Ga3AlN4 in Pmc21, -3% uniaxial strain along [100]; GFN1-xTB (tight binding); average volume per atom 13 Å³ per atom
γ-TiAl in P4/mmm; DFT (PBEsol); average volume per atom 16 Å³ per atom
half-Heusler IrMnSb; DFT (PBEsol); average volume per atom 18 Å³ per atom
Ba1 Nb2 O6 Sr1 in P4/mmm; DFT (PBEsol); average volume per atom 13 Å³ per atom
In2GaAlSb4 in Pmm2, -1.5% uniaxial strain along [010]; PET-MAD-S 1.6 (machine-learned potential); average volume per atom 32 Å³ per atom
Cd1 Mg1 O4 Zn2 in P1; DFT-LDA; average volume per atom 13 Å³ per atom
wurtzite AlN, at 12 GPa; DFT (PBE); average volume per atom 10 Å³ per atom [experiment: AlN (P63mc) at ambient pressure: volume = 10.43 Å³/atom (diffraction)]
ordered PdGe0.5Si0.5 in P2_1/m, +2.25% biaxial strain in the (010) plane; SevenNet-l3i5 (machine-learned potential); average volume per atom 16 Å³ per atom
SnC5Si2 in Cm; DFT (PBE); average volume per atom 11 Å³ per atom
As1 Ge1 Nb2 in P6_3/mmc; DFT (r2SCAN); average volume per atom 18 Å³ per atom
C2 Pb1 Si2 Sn1 in P3m1; PET-OMat-S (machine-learned potential); average volume per atom 18 Å³ per atom
B2 Cr1 Nb2 in P4/mbm; DFT (PBE); average volume per atom 12 Å³ per atom
Al2 La1 Lu1 O6 in I-42m; DFT (PBEsol); average volume per atom 10 Å³ per atom
Ba1 O6 Sn1 Sr1 Zr1 in F-43m; rigid-ion Morse (force field); average volume per atom 14 Å³ per atom
N3 Nb2 Ta1 in P-6m2; PET-OMAD-S (machine-learned potential); average volume per atom 11 Å³ per atom
ordered TiSi0.5Ge1.5 in C222_1; DFT (PBE); average volume per atom 16 Å³ per atom
Ni in Im-3m; DFT (PBE); average volume per atom 11 Å³ per atom [experiment: Ni (Fm-3m): volume = 10.94 Å³/atom (diffraction)]
As1 I1 Zn2 in P-6m2; DFT (PBEsol); average volume per atom 22 Å³ per atom
Al1 Ga2 P3 in P3m1, P3m1 order with 33% unlike pairs; GFN1-xTB (tight binding); average volume per atom 22 Å³ per atom
orthorhombic GeS in Pnma, +2.4% biaxial strain in the (100) plane; DFT-LDA; average volume per atom 20 Å³ per atom [experiment: unstrained GeS (Pnma): volume = 20.48 Å³/atom (diffraction)]
In1 La2 O6 Sc1 in P2_1/c; MACE-MPA-0+D3(BJ) (machine-learned potential); average volume per atom 14 Å³ per atom
Hf1 O8 Ti1 W2 in Pm, -2% uniaxial strain along [010]; PET-OMat-S (machine-learned potential) (remark: doubtful: it relaxed to a cell whose proportions differ from the given one's by over 8%); average volume per atom 12 Å³ per atom
Ge1 O2 in C222_1; DFT (PBEsol); average volume per atom 16 Å³ per atom [experiment: Ge1 O2 (P42/mnm): volume = 9.22 Å³/atom (diffraction)]
hexagonal Laves phase ScOs2; DFT (r2SCAN); average volume per atom 17 Å³ per atom
Ga1 N1 in P6_3/mmc; PET-OMat-S (machine-learned potential); average volume per atom 12 Å³ per atom [experiment: Ga1 N1 (P63mc): volume = 11.52 Å³/atom (diffraction)]
BaSrTi2O6 in P4/mmm; DFT (PBEsol); average volume per atom 12 Å³ per atom
bcc Fe, -1.2% uniaxial strain along [001]; EAM (force field); average volume per atom 12 Å³ per atom [experiment: unstrained Fe (Im-3m): volume = 11.64 Å³/atom (10 K, diffraction)]
La1 Na1 O6 Zr2 in Imm2; DFT (PBEsol); average volume per atom 13 Å³ per atom
Ga5AlP6 in P3m1, -1% biaxial strain in the (0001) plane; DFT (PBE); average volume per atom 21 Å³ per atom
Bi6 Pb1 Te10 in R-3m; PET-MAD-S 1.6+D3(BJ) (machine-learned potential); average volume per atom 35 Å³ per atom [experiment: volume = 33.75 Å³/atom (diffraction)]
Cd1 Cu1 O6 Zn4 in R3; WC; average volume per atom 12 Å³ per atom
Zr2InC MAX phase; WC; average volume per atom 18 Å³ per atom